Calculated properties

CaAg [Cmcm, no. 63] by PW91 (remark: doubtful: it includes the strain energy of another functional's geometry) → energy of formation -0.4 eV/atom; vs expt.: formation enthalpy -56 kJ/mol, or -0.2902 eV/atom (alpha-TlI type, solution calorimetry)
Rb4CuAsBr3 [P-6m2] by DFT (PBEsol) (remark: doubtful: it includes the strain energy of another functional's geometry) → energy of formation -1.1 eV/atom
TaMoN2 [Pmm2, no. 25] by PET-MAD-S 1.6 (machine-learned potential) → energy of formation -0.9 eV/atom
Ba3ZrNb2O9 [P-3m1] by DFT (PBEsol) (remark: doubtful: it includes the strain energy of another functional's geometry) → energy of formation -3.1 eV/atom
Fe7Co [P-6m2] by DFT (PBEsol) → energy of formation 0.0 eV/atom
Cr2MoO9 [Cmmm, no. 65] by DFT (PBE) → energy of formation -1.5 eV/atom
ZrSi3O8 [C2, no. 5] by MACE-MPA-0 (machine-learned potential) → energy of formation -3.0 eV/atom
GaIn3PAs3 [Amm2] by vdW-DF-cx (remark: doubtful: it includes the strain energy of another functional's geometry) → energy of formation -0.2 eV/atom
B4N3P [Imm2, no. 44] by DFT-LDA (remark: doubtful: it includes the strain energy of another functional's geometry) → energy of formation -0.7 eV/atom
HfVSe4 [Pc] by SCAN (remark: doubtful: it includes the strain energy of another functional's geometry) → energy of formation -0.9 eV/atom
BaTi2HfO6 [R32] by DFT (PBE) → energy of formation -2.9 eV/atom
Al3B5As8 [Pm] by r2SCAN+rVV10 (remark: doubtful: it includes the strain energy of another functional's geometry) → energy of formation 0.1 eV/atom
TaNbMo2O11 [R3m] by PBE+D3(BJ) → energy of formation -2.3 eV/atom
HfSi3O8 [P-4, no. 81] by DFT (PBE) → energy of formation -2.9 eV/atom
HfTiCu2Ge2 [Cmmm, no. 65] by r2SCAN meta-GGA (remark: doubtful: it includes the strain energy of another functional's geometry) → energy of formation -0.5 eV/atom
CaSrHfTiO6 [F-43m, no. 216] by DFT (PBE) → energy of formation -3.2 eV/atom
MgPb2S3 [Pmn21, no. 31] by DFT-LDA → energy of formation -1.0 eV/atom
Ga2Cd3SnO8 [Cm] by r2SCAN meta-GGA → energy of formation -1.5 eV/atom
In3B5Sb8 [P3m1, no. 156] by r2SCAN+rVV10 (remark: doubtful: it includes the strain energy of another functional's geometry) → energy of formation 0.5 eV/atom
ScNbB4 [P6/mmm, no. 191] by PET-OMAD-S (machine-learned potential) → energy of formation -0.9 eV/atom
NaCuF2 [P4/mmm, no. 123] by DFT (PBE) → energy of formation -1.7 eV/atom
ordered Sn0.5Ge0.5Se2 [C2, no. 5] by PET-OMat-S (machine-learned potential) (remark: doubtful: it includes the strain energy of another functional's geometry) → energy of formation -0.2 eV/atom
magnesium silicon nitride [R3m, no. 160] by PET-OMat-S (machine-learned potential) → energy of formation -0.9 eV/atom
Mo4InS8 [F-43m] by DFT (PBEsol) → energy of formation -0.8 eV/atom
RuNiAg2 [R3m, no. 160] by r2SCAN meta-GGA (remark: doubtful: it includes the strain energy of another functional's geometry) → energy of formation 0.3 eV/atom
TiSn3S3Se5 [P3m1, no. 156] by DFT-LDA (remark: doubtful: it includes the strain energy of another functional's geometry) → energy of formation -0.6 eV/atom
CoNiGe4 [R-3m, no. 166] by SevenNet-l3i5 (machine-learned potential) → energy of formation -0.2 eV/atom
lanthanum aluminum oxide [I4/mcm, no. 140] by MACE-MPA-0+D3(BJ) (machine-learned potential) → energy of formation -3.6 eV/atom; vs expt.: LaAlO3 (perovskite, R-3c): formation enthalpy -3.7345 eV/atom (298 K)
CuSbOSe [R3m, no. 160] by SevenNet-0 (machine-learned potential) → energy of formation -0.4 eV/atom
Hf3ZrCN3 [Pmm2, no. 25] by DFT-LDA (remark: doubtful: it includes the strain energy of another functional's geometry) → energy of formation -1.9 eV/atom
LaPd2As2 [P4/mmm, no. 123] by PW91 → energy of formation -0.8 eV/atom
MnS2 [Pa-3] by DFT-LDA (remark: doubtful: it includes the strain energy of another functional's geometry) → energy of formation -0.8 eV/atom; vs expt.: MnS2 (hauerite, Pa-3): formation enthalpy -223.8 kJ/mol (298 K)